monoclinic Zr2Ta2WC5 in No. 8, V(Zr)^× (site 2 of 2), supercell of 30 atoms
functional: HSE06
density of states within about 0.4 eV of the Fermi level: 0.189 states/eV per atom

Ta3Sn in Pm-3n, Mg substituting for Ta, 1 in 24
functional: PBEsol
density of states within about 0.4 eV of the Fermi level: 0.848 states/eV per atom

orthorhombic Mg5Sc6Al in No. 65, Sn(Mg) (next to 6 Mg and 8 Sc), 1 out of 15
functional: PBEsol
density of states within about 0.4 eV of the Fermi level: 0.926 states/eV per atom

Ba4Bi7Sb in P2/m
functional: rev-vdW-DF2
density of states within about 0.4 eV of the Fermi level: 0.520 states/eV per atom

Ba4BiSe2 in I41/amd
functional: r2SCAN
density of states within about 0.4 eV of the Fermi level: 0.649 states/eV per atom

orthorhombic Pd3Te2 in No. 63, Cd(Pd) (9-fold site), 5.56% Cd substitution
functional: r2SCAN
density of states within about 0.4 eV of the Fermi level: 0.496 states/eV per atom

trigonal CoNi in No. 164
functional: r2SCAN
density of states within about 0.4 eV of the Fermi level: 0.854 states/eV per atom
spin polarisation near the Fermi level: -65.08 %
largest spin moment on one atom: 1.882 μB
measured: CoNi (alloy, Fm-3m): ordered moment = 1.8 μB (for Co, neutron diffuse scattering)

Y3Ag2Ga in C2/m
functional: PBEsol
density of states within about 0.4 eV of the Fermi level: 0.886 states/eV per atom
shear modulus (Hill average): 31.20 GPa
Young's modulus (Hill average): 82.17 GPa
Poisson's ratio (Hill average): 0.317
longitudinal speed of sound in a polycrystal: 4.163 km/s
transverse speed of sound in a polycrystal: 2.155 km/s